[hybrid DFT (HSE06)] rhombohedral Li2Ge2Te3 (R-3m): calculated band gap = 1.55 eV
[r²SCAN+U, quasi-harmonic to first order] orthorhombic MgMnF4 (Cmmm): mean linear thermal expansivity α (r2SCAN+U, T = 300 K) = 7.5 ppm/K, r2SCAN+U mean CLTE, 300 K to 1000 K = 9.3 ppm/K, Grüneisen γ (r²SCAN+U, 300 K) = 0.74, r2SCAN+U thermal pressure coefficient at room temperature = 2.15 MPa/K, axial thermal expansivity αa at room temperature using r2SCAN with a Hubbard U correction = 7.5 ppm/K, coefficient of linear thermal expansion in the b direction at room temperature calculated with r2SCAN+U = 0.7 ppm/K
[r²SCAN+rVV10] monoclinic GaTe (C2/m): ρ_calc = 5.38 g/cc, energy above the convex hull of competing phases = -87 meV per atom, cohesive energy of the solid = 3.18 eV/atom; vs experiment: density = 5.44 g/cm³ (monoclinic)
[strained cells' levels (r²SCAN, without spin-orbit coupling)] BaHgSnP2 (Cc), temperature: 600, bands: hse06, carriers: holes, doping: 19: valence-band deformation potential = 0.9 eV
[DFT (r2SCAN)] thortveitite (scandium disilicate) (C2/m): average volume per atom = 11.5 Å³/atom; vs experiment: volume = 11.47 Å³/atom (diffraction)
[DFT (r2SCAN)] orthorhombic BaAg3Se3 (Cmcm): width of the transparency window above the lowest plasmon = 0.36 eV, spectral width of the hyperbolic region = 0.33 eV, C* = 18, L* value = 43, a* value = -1, colour coordinate b* = -18
[DFT (r2SCAN)] trigonal manganese ditelluride (P-3m1): largest local moment = 3.69 μ_B, μ_0M_s = 0.44 T, modulus of the electron spin polarization P(EF) = 69 %, lowest energy among non-FM spin configurations, referenced to FM = 56 meV per magnetic atom; vs experiment: MnTe2 (cubic, Pa-3): ordered moment = 5 μB (for Mn, 4.2 K)
[r²SCAN, for the best-conducting or the mean polarisation] orthorhombic Ac2OTe4 (Amm2): first plasmon energy Ep (best-conducting or mean polarisation) = 2.66 eV
[r²SCAN+rVV10] triclinic Mg11Zn(NO3)2(OH)14F8 (P1): compression modulus = 54 GPa
[DFT (r2SCAN)] tetragonal scandium trialuminide (I4/mmm): ρph(300 K) along the best-conducting direction (r2SCAN, SOC-corrected where applicable) = 12.44 μΩ-cm
[hybrid DFT (HSE06)] MgPtTeO6 (P321): calculated lowest direct bandgap = 2.65 eV, ρ_calc = 7.69 g/cc, energy above the convex hull of competing phases = 50 meV per atom
[r²SCAN+D4] tetragonal PaAsTe (P4/nmm): net spin moment = 0.00 μB/atom
[Boltzmann equation in r²SCAN+rVV10] cinnabar-type HgSe (P3121), temperature: 300: lattice thermal conductivity (κxx + κyy + κzz)/3 at room temperature (r2SCAN, BTE) = 0.62 W m-1 K-1, lattice thermal conductivity along the least conductive direction at room temperature (BTE, r2SCAN) = 0.54 W m-1 K-1, max/min LTC anisotropy at room temperature (DFT-r2SCAN + BTE) = 1.44, ⟨Γ/ω⟩ (phonon BTE, r2SCAN, 300 K) = 4.42 %, wave-like tunneling fraction of the lattice thermal conductivity at room temperature from the Boltzmann transport equation with r2SCAN = 15.75 %; vs experiment: HgSe (F-43m): thermal conductivity = 1 W/(m K) (300 K)
[DFT (r2SCAN)] orthorhombic YAlS3 (Pnma): shear modulus = 44 GPa, elastic modulus (E) = 113 GPa
[DFT (r2SCAN)] orthorhombic NaTlS (Pnma): calculated band gap = 1.03 eV
[DFT (r2SCAN)] tetragonal pentamolybdenum trisilicide(3 2 1): workfunction = 4.39 eV